## SiGe (Ama2)
r2SCAN meta-GGA results
volume: 21.3 Å³ per atom

## HfGeTi2O8 (Pmm2, orthorhombic), -1% equibiaxial strain in (001)
r2SCAN+rVV10 results
volume: 10.8 Å³ per atom

## α-SnO (P4/nmm)
PBE+D3(BJ) results
volume: 17.5 Å³ per atom
lab value: volume 18.13 Å³/atom (296 K, diffraction)

## cubic STO
DFT (PBEsol) results
volume: 11.8 Å³ per atom
lab value: volume 11.91 Å³/atom (diffraction)

## TaAs (tantalum arsenide) (I41md, tetragonal)
DFT (PBEsol) results
volume: 17.1 Å³ per atom

## SbCl3 (antimony(III) chloride) (R-3, rhombohedral), external pressure of 1 GPa
optB88-vdW results
volume: 28.8 Å³ per atom

## Hg2O (mercurous oxide) (Pn-3m, cubic)
r2SCAN meta-GGA results
volume: 23.3 Å³ per atom

## CdTiPAs (R3m, rhombohedral), +2% equibiaxial strain in (0001)
DFT-LDA results
volume: 23.7 Å³ per atom

## RuPd (P4/mmm, tetragonal)
SevenNet-0 (machine-learned potential) results
remark: doubtful: it relaxed to a cell whose proportions differ from the given one's by over 8%
volume: 14.7 Å³ per atom

## Ti5Nb5Ge6 (Amm2, orthorhombic), +2.4% [100] uniaxial strain
DFT (PBEsol) results
volume: 16.7 Å³ per atom

## Y2GaSn2As (Amm2, orthorhombic), -2.4% [100] uniaxial strain
MACE-MPA-0 (machine-learned potential) results
volume: 23.7 Å³ per atom

## I-gold monobromide (I41/amd, tetragonal), -1.5% equibiaxial strain in (001)
optB88-vdW results
volume: 28.5 Å³ per atom
lab value: unstrained AuBr (I41/amd): volume 27.85 Å³/atom (diffraction)

## KRbCd2O3 (R-3m, rhombohedral)
DFT-LDA results
volume: 24.9 Å³ per atom

## Sn2S3Se (Cm, monoclinic)
PBE+D3(BJ) results
volume: 23.4 Å³ per atom

## calcite-type indium orthoborate
DFT (PBEsol) results
volume: 10.5 Å³ per atom
lab value: volume 10.36 Å³/atom (296 K, diffraction)

## GeSb2Se2Te2 (I-4m2)
DFT (PBEsol) results
volume: 28.3 Å³ per atom